DFT results

HfNb3 in P-6m2, no. 187
functional: r2SCAN meta-GGA
energy of formation: 0.30 eV per atom

Co3NiSi8 in C2/m, no. 12, uniaxially strained by -1% along [100]
functional: GFN1-xTB (tight binding)
volume: 13.8 Å³ per atom

SiO2 in Pna21
functional: PBE+D3(BJ)
remark: doubtful
hole mass (harmonic mean over directions): 2.916 m_e

Fe2Co2PtNi in Amm2, no. 38, biaxially strained by +1% in the (001) plane
functional: GGA-PBE
longest distance from Pt to its first shell of neighbours: 2.986 Å
strain normal to the (001) plane: -1.528 %

ZnSbBiS in P4/nmm, no. 129, under 3 GPa pressure
functional: r2SCAN meta-GGA
density of states within about 0.2 eV of the Fermi level: 0.148 states/eV per atom

Ga7As6Sb in I-4m2, no. 119, biaxially strained by -0.8% in the (001) plane
functional: GFN1-xTB (tight binding)
energy relative to the unstrained cell: 0.795 meV/atom
mean in-plane stress, positive in tension: -0.659 GPa

Au2HgSn in P-6m2, no. 187, under 0.5 GPa pressure
functional: GGA-PBE
volume: 23.0 Å³ per atom

FeCo2CSn in P4/mmm, no. 123, biaxially strained by -0.75% in the (001) plane
functional: GGA-PBE
volume: 11.4 Å³ per atom

Li5CrFe4O10 in R-3m, no. 166
functional: PBE+U
largest spin moment on one atom: 4.280 μB

Rh3Si2 in P-3m1, no. 164, biaxially strained by -2% in the (0001) plane
functional: MACE-MPA-0 (machine-learned potential)
energy relative to the unstrained cell: 9.810 meV/atom
mean in-plane stress, positive in tension: -5.507 GPa

ZnCdSeTe in Pmm2, -1% uniaxial strain along [010]
functional: HSEsol
calculated smallest direct gap: 1.478 eV

1T-HfSe2, -1.5% strain along the [11-20] axis, no transverse cell relaxation
functional: DFT-LDA
energy relative to the unstrained cell: 2.073 meV/atom
uniaxial stress, positive in tension: -1.783 GPa

post-perovskite NaCoF3
functional: PET-OMat-S (machine-learned potential)
volume: 11.9 Å³ per atom
experimental value: NaCoF3 (Pnma): volume 11.83 Å³/atom (293 K, diffraction)

HfZr2Ta5Si4 in Cmm2, no. 35
functional: r2SCAN meta-GGA
density of states within about 0.4 eV of the Fermi level: 0.528 states/eV per atom

W4S4Se3Te in Pm, no. 6
functional: rev-vdW-DF2
calculated band gap: 0.86 eV

wurtzite BeO in P63mc, +1% biaxial strain in the (0001) plane, other dimensions held
functional: GGA-PBEsol
remark: without LO-TO splitting
top optical phonon: 857 cm⁻¹
experimental value: unstrained BeO (bromellite, P63mc): highest zone-centre phonon 1097 cm⁻¹ (Raman)

YScAlN3 in Imm2
functional: GGA-PBEsol
remark: doubtful
mean electron mass: 0.29 electron masses

HfZrCN in P3m1, no. 156, uniaxially strained by +2.4% along [1-100]
functional: r2SCAN+rVV10
density of states within about 0.2 eV of the Fermi level: 0.292 states/eV per atom
mean Fermi velocity: 5.439 10⁵ m/s
energy relative to the unstrained cell: 9.043 meV/atom
uniaxial stress, positive in tension: 9.897 GPa

ordered AlP0.5As0.5 in Cm, no. 8, lattice parameters set to Ga2PAs values
functional: vdW-DF
hole mass (harmonic mean over directions): 0.311 m_e

IrCu in P-6m2, no. 187, lattice parameters set to CoCu values
functional: GGA-PBE
density of states within about 0.2 eV of the Fermi level: 0.925 states/eV per atom
mean Fermi velocity: 3.784 10⁵ m/s

HoNiAl9 in P6_3/mmc, no. 194
functional: GGA-PBE
volume: 17.5 Å³ per atom

CaPbTi2O6 in Pmm2
functional: GGA-PBEsol
remark: doubtful
lattice constant c: 4.425 Å

NaCl-type LiH
functional: DFT-LDA
mean electronic relative permittivity: 4.871
experimental value: electronic permittivity 3.6 (low temperature)

LuTaO4 in P2_1, no. 4
functional: GGA-PBE
density: 9.731 g/cm³
mean distance to the nearest neighbour: 2.043 Å
lattice constant a: 5.164 Å
lattice constant b: 5.196 Å
lattice constant c: 5.401 Å
β of the conventional cell: 98.58 °
experimental value: LuTaO4 (phase not stated): density 9.75 g/cm³